| Crystal | Symmetry | Case | Functional | Remark | Maximum zone-center phonon frequency (no LO-TO splitting) [cm^-1] | expt. |
|---|---|---|---|---|---|---|
| GeSiC2 | R3m | - | GGA-PBEsol | without LO-TO splitting | 803 | - |
| Pt5Au | P4/mmm | - | HSE06 hybrid DFT | without LO-TO splitting | 194 | - |
| gamma-FeSi2 | - | biaxially strained by +1% in the (111) plane, cell otherwise fixed | DFT-LDA | without LO-TO splitting | 317 | - |
| HfNiCuAl | F-43m | - | GGA-PBEsol | without LO-TO splitting | 274 | - |
| K2CaSn2S4 | C2/m | biaxially strained by +3.6% in the (100) plane, cell otherwise fixed | GGA-PBEsol | without LO-TO splitting | 301 | - |
| GaAlP2 | C2/m | at 2 GPa | r²SCAN+D3(BJ) | without LO-TO splitting | 490 | - |
| MgLa2Y | P4mm | +0.8% biaxial strain in the (001) plane | MACE-MPA-0 (machine-learned potential) | without LO-TO splitting | 199 | - |
| BaCa3CdTe5 | Cm | - | GGA-PBEsol | without LO-TO splitting | 196 | - |
| MgSn2ZnTe4 | C2/m | - | r2SCAN meta-GGA | without LO-TO splitting | 188 | - |
| CsK2Rb2F5 | C2/m | -2% [001] uniaxial strain | r2SCAN meta-GGA | without LO-TO splitting | 248 | - |
| TaNO | C2/m | biaxial ε_∥ = -0.8%, (001) plane | r2SCAN meta-GGA | without LO-TO splitting | 984 | unstrained TaNO (P21/c): highest zone-centre phonon = 835 cm⁻¹ (powder, Raman at ambient conditions) |
| V2GaC | R-3m | - | HSE06 hybrid DFT | without LO-TO splitting | 727 | - |
| RhNi3 | I4/mmm | - | GGA-PBEsol | without LO-TO splitting | 274 | - |
| Rb2Li2ThO4 | C2/m | +2.25% biaxial strain in the (010) plane, other dimensions held | r²SCAN+D3(BJ)-ATM | without LO-TO splitting | 559 | - |
| FrK3Br4 | Cmmm | same cell size and shape as FrK3Cl4 | GGA-PBEsol | without LO-TO splitting | 168 | - |
| V2AuC | R-3m | - | PET-OMat-S (machine-learned potential) | without LO-TO splitting | 704 | - |